First-principles data

1. TiW (space group Cmmm), +3% uniaxial strain along [010]: PET-MAD-S 1.6 (machine-learned potential) volume 16 Å³/atom
2. As2Te2S (space group R3m): PBE+D3(BJ) volume 24 Å³/atom
3. Cs2NaCrF6 (space group Fm-3m): LAK volume 16 Å³/atom [expt.: Cs2NaCrF6 (R-3m): volume = 17.06 Å³/atom (diffraction)]
4. W4Mo (space group Fmmm), -1% biaxial strain in the (100) plane: PET-MAD-S 1.6 (machine-learned potential) volume 16 Å³/atom
5. KCd4P3 (space group R-3m): PBEsol volume 24 Å³/atom [expt.: volume = 24.20 Å³/atom (200 K, diffraction)]
6. NbSiC2 (space group P3m1): PBEsol volume 12 Å³/atom
7. NiFe (space group P-6m2): MACE-MPA-0 (machine-learned potential) volume 11 Å³/atom [expt.: NiFe (P4/mmm): volume = 11.49 Å³/atom (diffraction)]
8. SO2 (space group P4_32_12): PBEsol (remark: doubtful) volume 20 Å³/atom [expt.: SO2 (Aea2): volume = 18.45 Å³/atom (143 K, diffraction)]